| Compound | Symmetry | System | Functional | Volume [A^3/atom] | measured |
|---|---|---|---|---|---|
| Ta₂HfC₃ | P3̄m1, no. 164 | - | MACE-MPA-0 (machine-learned potential) | 11.5 | - |
| Ge₃SSe₂ | P3̄m1, no. 164 | - | DFT (LDA) | 20.2 | - |
| Cu2IrGa | Fm-3m | at 5 GPa | DFT-PBEsol | 12.6 | - |
| Ni₂CoMn | Pmmm, no. 47 | - | DFT-PBE | 11.2 | - |
| ordered Sc₀.₅Al₀.₅N | P3m1, no. 156 | - | DFT-PBEsol | 12.3 | - |
| Ag₂Se | Pn3̄m, no. 224 | at 0.5 GPa | DFT (LDA) | 27.8 | Ag2Se (P212121) at ambient pressure: volume = 19.86 Å³/atom (290 K, diffraction) |
| matlockite-type BaFI | P4/nmm, no. 129 | - | DFT-r2SCAN | 29.4 | volume = 28.74 Å³/atom (diffraction) |
| WMgSr₂O₆ | Fm3̄m, no. 225 | at 2 GPa | DFT-PBE | 12.6 | - |